With r2SCAN, we obtain for NiRe2O6 [P21/c] a largest atomic moment of 1.61 μB, a magnetisation of 0.00 T, a size of the spin polarisation at Fermi level of 0.0 % and a lead of parallel spins over the best other order of -19 meV per magnetic atom.
Measurements on GeTe (R3m) find a formation enthalpy of -33.4 kJ/mol, or -0.173 eV/atom (298 K). With HSEsol, we obtain for GeTe [P213] a formation energy of -0.05 eV per atom.
With r2SCAN, we obtain for FeAu2(CN)4 [C2/m] a calculated band gap of 0.41 eV.
With HSE06, we obtain for CaBe<sub>3</sub>O<sub>4</sub> [P-62c] a calculated band gap of 5.47 eV.
Experimentally, FeCl3 (molysite, R-3) has a formation enthalpy of -399.5 kJ/mol (298.15 K). With r²SCAN+rVV10, we obtain for FeCl3 [P-62c] a formation energy of -1.11 eV per atom.
Calculations on Ta<sub>3</sub>NbCoOs<sub>3</sub> [R-3m] with r2SCAN yield a bulk modulus of 277 GPa.
With PBE, we obtain for ErPdPb [P-62m] a density of 11.73 g/cm³, an energy above competing phases of -3 meV/atom and a states at Fermi level of 0.33 per eV per atom.
Calculations on YGaAl [P-6m2] with PBE yield a formation energy of -0.59 eV per atom.
With r2SCAN, we obtain for Y3InB [Pm-3m] a formation energy of -0.40 eV per atom.
With r2SCAN, we obtain for LaNi<sub>5</sub>P<sub>3</sub> [Cmcm] a net magnetic moment of 0.00 μB per atom.
With PBE, we obtain for Ca3Nd2Ir3O12 [P-62m] a formation energy of -2.10 eV per atom.
Calculations on SmCuS2 [P21/c] with PBE (remark: 4f moments left out) yield a net magnetic moment of 0.00 μB per atom.
Calculations on B-divanadium pentoxide [C2/c] with r²SCAN+rVV10 yield a net magnetic moment of 0.00 μB per atom.
When Ag3VO4 (C2/c) is measured, the volume is 14.55 Å³/atom (153 K, diffraction). Calculations on silver orthovanadate (Ag<sub>3</sub>VO<sub>4</sub>) [R3m] with r²SCAN+rVV10 yield a volume of 13.5 Å³ per atom.
With HSE06, we obtain for Rb<sub>2</sub>PtO<sub>2</sub> [Immm] a calculated band gap of 3.16 eV.
In experiments on K2S2O7 (C2/c), the formation enthalpy is -475.4 kcal/mol. Calculations on K2S2O7 [Imm2] with r2SCAN yield a formation energy of -1.75 eV per atom.